[GFN1-xTB (tight binding)] wurtzite indium nitride (P63mc), (0001)-plane biaxial strain: +1% (remark: without LO-TO splitting): top zone-centre optical mode = 426 cm⁻¹ [experiment: InN (F-43m): highest zone-centre phonon 457 cm⁻¹ (film, Raman scattering)]
[DFT (LDA)] AgPd2Au (Cmmm) (remark: without LO-TO splitting): top zone-centre optical mode = 211 cm⁻¹
[PBE+D3] germanium carbide, two-dimensional structure, uniaxial Δa/a_0 = +1.6% at fixed transverse dimensions, with a the shortest lattice vector (remark: without LO-TO splitting): top zone-centre optical mode = 802 cm⁻¹
[DFT (LDA)] InAl2AsSb2 (P3m1) (remark: without LO-TO splitting): top zone-centre optical mode = 333 cm⁻¹
[MACE-MPA-0 (machine-learned potential)] CuZnSn4O10 (Amm2) (remark: without LO-TO splitting): top zone-centre optical mode = 667 cm⁻¹
[DFT-PBE] Ruddlesden-Popper Ba2SnO4 (I4/mmm), -2.4% biaxial strain in the (001) plane (remark: without LO-TO splitting): top zone-centre optical mode = 646 cm⁻¹
[DFT (LDA)] ordered InSe0.5S0.5 (R3m), under +1.12% shear between [1-100] and [0001] (remark: without LO-TO splitting): top zone-centre optical mode = 271 cm⁻¹
[PET-MAD-S 1.6 (machine-learned potential)] PbZnSSe (P3m1) (remark: without LO-TO splitting): top zone-centre optical mode = 307 cm⁻¹